compound & symmetry & case & theory & remark & highest zone-center phonon [cm-1] & experimental value \\
\hline
ordered CGe0.5Si4.5 & No. 156 & - & HSE06 & without LO-TO splitting & 756 & - \\
Cu2ZnSnSe3Te & No. 8 & -2.4% (001) biaxial strain & PET-MAD-S 1.6 (machine-learned potential) & without LO-TO splitting & 222 & - \\
SiS2 & No. 182 & - & SevenNet-l3i5 (machine-learned potential) & without LO-TO splitting & 527 & SiS2 (bulk chain structure of edge-sharing tetrahedra, Ibam): highest zone-centre phonon = 630 cm⁻¹ (Raman) \\
Sr3Se2Te & P-3m1 & - & LDA & without LO-TO splitting & 180 & - \\
Pd3TeS3Se2 & No. 156 & same cell size and shape as Pt3TeS3Se2 & rVV10 & without LO-TO splitting & 258 & - \\
D022 VAl3 & - & strained +4.5% in shear between [100] and [001] & r2SCAN & without LO-TO splitting & 403 & - \\
HfTaV2Ge2 & No. 99 & - & PBEsol & without LO-TO splitting & 332 & - \\
In2AlGaTe4 & I-42m & - & PBEsol & without LO-TO splitting & 303 & - \\
MoCo2B2 & No. 139 & - & PET-OMat-S (machine-learned potential) & without LO-TO splitting & 696 & - \\
AlNiP & No. 139 & - & PET-OMat-S (machine-learned potential) & without LO-TO splitting & 435 & - \\
K3CuO2 & No. 72 & - & PBEsol & without LO-TO splitting & 528 & - \\
Na2PbSb2 & No. 72 & - & r2SCAN & without LO-TO splitting & 194 & - \\
Cd3N2 & No. 164 & - & r2SCAN & without LO-TO splitting & 336 & - \\
ordered Ba0.5Sr0.5Li2 & No. 71 & - & r2SCAN & without LO-TO splitting & 287 & - \\
CaLa2Se4 & Fd-3m & on the lattice of SrLa2Se4 & PBEsol & without LO-TO splitting & 176 & - \\
GeBiTe3 & No. 148 & under uniaxial strain of +3% in the [1-100] direction & PET-OMat-S+D3(BJ) (machine-learned potential) & without LO-TO splitting & 278 & - \\